Computed values

HfZr in P-6m2, No. 187, +3% biaxial strain in (0001), no Poisson relaxation by DFT (PBEsol) (remark: without LO-TO splitting) -> highest-frequency Γ mode without LO–TO splitting 122 cm-1
CoRuAl2 in P4/mmm, No. 123, -1.5% [001] uniaxial strain by MACE-MPA-0 (machine-learned potential) (remark: without LO-TO splitting) -> highest-frequency Γ mode without LO–TO splitting 373 cm-1
PbCdSe2 in R-3m, No. 166 by SevenNet-l3i5 (machine-learned potential) (remark: without LO-TO splitting) -> highest-frequency Γ mode without LO–TO splitting 149 cm-1
rocksalt VC in Fm-3m, No. 225, at 20 gigapascals by GFN1-xTB (tight binding) (remark: without LO-TO splitting) -> highest-frequency Γ mode without LO–TO splitting 515 cm-1
SnSeN2S in I-4m2 by PET-OMat-S (machine-learned potential) (remark: without LO-TO splitting) -> highest-frequency Γ mode without LO–TO splitting 602 cm-1
cubic SrTiO3, -1.6% [111] uniaxial strain by rigid-ion Morse (force field) (remark: without LO-TO splitting) -> highest-frequency Γ mode without LO–TO splitting 707 cm-1 [expt.: unstrained SrTiO3 (cubic perovskite, Pm-3m): highest zone-centre phonon = 546 cm⁻¹ (earlier experimental reports)]
ilmenite-type ZnSnO3 in R-3, No. 148 by DFT (PBEsol) (remark: without LO-TO splitting) -> highest-frequency Γ mode without LO–TO splitting 606 cm-1
SnGe in Fmmm, No. 69, +0.75% [010]/[100] shear strain by DFT (PBE) (remark: without LO-TO splitting) -> highest-frequency Γ mode without LO–TO splitting 192 cm-1
ZrFeAuIn in P4mm, No. 99 by PET-OMat-S (machine-learned potential) (remark: without LO-TO splitting) -> highest-frequency Γ mode without LO–TO splitting 193 cm-1
Al3PAs2 in Imm2, -1.5% uniaxial strain along [010] by DFT (PBEsol) (remark: without LO-TO splitting) -> highest-frequency Γ mode without LO–TO splitting 423 cm-1
InTe, nanosheet by DFT (LDA) (remark: without LO-TO splitting) -> highest-frequency Γ mode without LO–TO splitting 211 cm-1
Co3PtSi4 in R3, No. 146 by PET-OMat-S (machine-learned potential) (remark: without LO-TO splitting) -> highest-frequency Γ mode without LO–TO splitting 393 cm-1